Calculated properties

Measurements on LiO (P63/mmc) at ambient pressure find an optical gap of 3.0 eV (powder, 295 K, UV/Vis diffuse reflectance). When lithium peroxide (P42/mnm, #136) (at 20 GPa) is calculated with TM, the computed min. direct gap is 3.300 eV.
We ran r2SCAN+D3(BJ) on Hf4PtS6Se4 (P3m1, #156) and found that its computed min. direct gap is 1.357 eV.
When PbSSeSn (P2/m, #10) ((010) in-plane biaxial strain of +1.6%, no out-of-plane cell relaxation) is calculated with HSE, the computed min. direct gap is 0.285 eV, the E(ε) − E(0) is 6.207 meV atom⁻¹ and the mean in-plane stress σ∥ (positive = tensile) is 2.109 GPa.
We ran HSE on I4K2Pb (C2/m, #12) (same cell size and shape as Rb2PbI4) and found that its computed min. direct gap is 3.204 eV.
In the lab, Cu2CdSnS4 (I-42m) shows a band gap of 1.4 eV (tetragonal). We ran AM05 on stannite Cu2CdSnS4 (I-42m) (remark: doubtful: the gap is so narrow that the bands may be crossed or inverted) and found that its computed min. direct gap is 0.025 eV.
When Ag3AlGa2O6 (C2/m, #12) (uniaxial [001] strain of +1%) is calculated with MS1, the computed min. direct gap is 1.181 eV.
We ran vdW-DF2 on double perovskite Ba2LuO6Sb and found that its computed min. direct gap is 2.725 eV.
When ordered Mg0.4Zn0.6Se0.6Te0.4 (R3m, #160) is calculated with GGA-PBEsol, the computed min. direct gap is 0.705 eV.
When BiInSe (P21/m, #11) is calculated with rVV10, the computed min. direct gap is 0.734 eV.
We ran GGA-PBEsol on ordered KSnP0.5Sb0.5 (P3m1, #156) and found that its computed min. direct gap is 0.200 eV.
Experimentally, CuInS2 (I-42d) has a band gap of 1.5 eV (optical absorption and thermoreflectance). When CuAu-type copper indium sulfide is calculated with HSE, the computed min. direct gap is 1.156 eV.
When thortveitite (scandium disilicate) (uniaxial [001] strain of +1%) is calculated with B1WC, the computed min. direct gap is 6.288 eV.
When cubic cesium titanium iodide is calculated with HSE12, the computed min. direct gap is 2.330 eV.
We ran HSE on cubic double perovskite strontium aluminum tantalate ((110) in-plane biaxial strain of +2%) and found that its computed min. direct gap is 5.022 eV.
We ran DD-RSH-CAM on bcc sulfur hexafluoride (Im-3m, #229) and found that its computed min. direct gap is 15.71 eV.
When Al2SSi (I-42d, #122) (uniaxial [100] strain of +2%) is calculated with WC, the computed min. direct gap is 1.363 eV.
When LaYV2O8 (I-4) (-3% biaxial strain in the (100) plane) is calculated with mBEEF, the computed min. direct gap is 3.194 eV.
We ran HSE06+D3(BJ) on ZnN6 (P21/c) (-1.5% uniaxial strain along [010]) and found that its computed min. direct gap is 5.403 eV.
When F2H3 (P1, #1) is calculated with HSE06+D3(BJ), the computed min. direct gap is 10.38 eV.
When ordered In0.75Ga0.25P0.75As0.25 (Cm, #8) ((001) in-plane biaxial strain of -2.4%) is calculated with GW (G₀W₀@r2SCAN), the computed min. direct gap is 1.157 eV.
We ran WC on BaCdLi2Sb2 (C2/m, #12) (remark: doubtful: the gap is so narrow that the bands may be crossed or inverted) and found that its computed min. direct gap is 0.580 eV.
In the lab, unstrained Bi2O3 (β, tetragonal, P-421c) shows a band gap of 2.58 eV. We ran HLE16 on epsilon-bismuth oxide (Pccn, #56) ((100) in-plane biaxial strain of +3%) and found that its computed min. direct gap is 3.480 eV.
When InB3N4 (Cm) is calculated with HSE, the computed min. direct gap is 1.997 eV.
We ran AK13 on wolframite-type scandium tantalate (P2/c, #13) (uniaxial [010] strain of -1%) and found that its computed min. direct gap is 4.528 eV.
When AsGaMgO (Pca21, #29) is calculated with HSE, the computed min. direct gap is 1.917 eV.
We ran HSE on Ge2Si3Sn (I-4m2, #119) (-3.6% uniaxial deformation along [001], cell otherwise fixed) and found that its computed min. direct gap is 0.640 eV, its E(ε) − E(0) is 12.92 meV atom⁻¹ and its σ (uniaxial, tension positive) is -5.002 GPa.
We ran GGA-PBEsol on HfO4Pb (P-421m, #113) (same cell size and shape as HfSnO4) and found that its computed min. direct gap is 1.572 eV.
Experiment gives unstrained C (diamond, Fd-3m) a smallest direct gap of 7.3 eV (298 K). When carbon (Fd-3m, #227) (uniaxial [110] strain of -1.5%) is calculated with HSE, the computed min. direct gap is 6.699 eV.
When full-Heusler AlFe2Nb (Fm-3m, #225) ((110) in-plane biaxial strain of -2%) is calculated with HSE, the computed min. direct gap is 0.920 eV, the E(ε) − E(0) is 17.91 meV atom⁻¹ and the mean in-plane stress σ∥ (positive = tensile) is -11.55 GPa.
We ran vdW-DF3-opt1 on BiHf2NaO6 (Imm2, #44) and found that its computed min. direct gap is 3.292 eV.
When pyrite-type ruthenium ditelluride (at 1 GPa) is calculated with HSEsol, the computed min. direct gap is 0.970 eV.
In experiments on BeO (bromellite, P63mc) at ambient pressure, the band gap is 10.2 eV. When wurtzite BeO (P63mc) (at 2 GPa) is calculated with HSE, the computed min. direct gap is 9.624 eV.